Calculated properties

With GGA-PBE, we obtain for the (100) surface of rutile VO₂ (P4₂/mnm, No. 136) (slab thickness = 11.3 Å) a work function φ of 5.73 eV. As measured, VO2 (P21/c) has a work function of 4.81 eV.

Calculations on the (001) surface of alpha-TeO2 (P41212) (7.4 Å film) with GGA-PBE yield an electron affinity χ of 2.40 eV.

With PBE0@PBE, we obtain for a nanosheet of GaS (P6₃mc, No. 186) (layer count 3) a theoretical electronic band gap of 3.24 eV. As measured, GaS (2H hexagonal, P63/mmc) has a band gap of 2.7 eV (few layers, 5 layers, spectroscopic imaging ellipsometry).

Calculations on a neutral Li vacancy (VLi) in AgLiKI₃ (Pmm2, No. 25) (24 atoms/cell) with GGA-PBE (remark: doubtful: the moment doesn't fit the electron count, so bands are partly filled on this k-mesh) yield a net spin magnetic moment per cell of 0.770 Bohr magnetons and a maximum atom-resolved spin moment of 0.054 Bohr magnetons.

Calculations on TaGaCd₂P₄ (Pmm2, No. 25) with GGA-PBE yield a theoretical ε(lowest unoccupied) − ε(highest occupied) of 0.116 eV.

Calculations on B substituting for C (BC) (next to 1 Nb, 2 Ta and 3 Ti) in Ta₂NbTi₂C₅ (C2/m, No. 12) (6.67% B substitution) with GGA-PBE yield a lattice parameter a of 10.40 angstrom, a lattice constant b of 3.139 angstrom, a unit-cell edge length c of 7.675 angstrom, a mean dopant-site bond length (CN = 6) of 2.237 angstrom and a ΔV_atom/V_atom of 0.588 %.

Calculations on neutral Al on the P site (AlP) (next to 1 Al and 3 Ga) in AlGaP₂ (R3m, No. 160) (28 atoms/cell) with GGA-PBE (remark: doubtful: the moment doesn't fit the electron count, so bands are partly filled on this k-mesh) yield a net spin magnetic moment per cell of 1.839 Bohr magnetons and a maximum atom-resolved spin moment of 0.131 Bohr magnetons.

Calculations on S substituting for Te (3-fold site) in SnGe2SeTe2 (P3m1) (1 in 8) with HSE06@PBE yield a theoretical max. energy gap near E_F of 0.556 eV and a theoretical ε(lowest unoccupied) − ε(highest occupied) of 0.556 eV.

Calculations on Pd₃Pt₅ (P2/m, No. 10) with DFT-LDA yield a lattice parameter a of 5.492 angstrom, a lattice constant b of 2.739 angstrom, a unit-cell edge length c of 7.748 angstrom and a lattice parameter β (conventional cell) of 90.04 °.

Calculations on Rb₃CsBr₂I₂ (I4mm, No. 107) with GGA-PBEsol yield a theoretical density of 4.296 g/cm^3, an average nearest-neighbor distance of 3.649 angstrom, a lattice parameter a of 6.029 angstrom, a unit-cell edge length c of 17.08 angstrom, an average nearest-neighbor distance around Cs (CN = 14) of 3.954 angstrom and an average nearest-neighbor distance around Rb (CN = 14) of 3.934 angstrom.

With r2SCAN meta-GGA, we obtain for B19 PtTi (remark: doubtful: it includes the strain energy of another functional's geometry) an enthalpy of formation of -1.00 eV/atom.

With r2SCAN meta-GGA, we obtain for C substituting for P (CP) (site 3 of 3) in Al₂PAs (P3m1, No. 156) (substitution level 1/12) a lattice parameter a of 3.910 angstrom, a unit-cell edge length c of 19.24 angstrom, a mean dopant-site bond length (CN = 4) of 2.034 angstrom and a ΔV_atom/V_atom of -2.112 %.

With revPBE, we obtain for Ge substituting for Si in tetragonal WSi2 (I4/mmm) (1 in 18) a density of states N(E) averaged over approximately E_F ± 0.4 eV of 0.141 states/eV per atom.

Calculations on the (010) surface of VZrSe₄ (Pc, No. 7) (slab thickness = 19.0 Å) with r2SCAN meta-GGA yield a theoretical electronic band gap of 0.00 eV.

With HSE06@PBE, we obtain for Zn2SSe (P-4m2) a theoretical max. energy gap near E_F of 2.493 eV and a theoretical ε(lowest unoccupied) − ε(highest occupied) of 2.493 eV.

With SevenNet-0 (machine-learned potential), we obtain for a neutral Si-on-Sn antisite (site 1 of 2) in Sn2Si3C5 (Cm) (30-atom cell, from the pure elements) a formation energy E_f of -2.10 eV.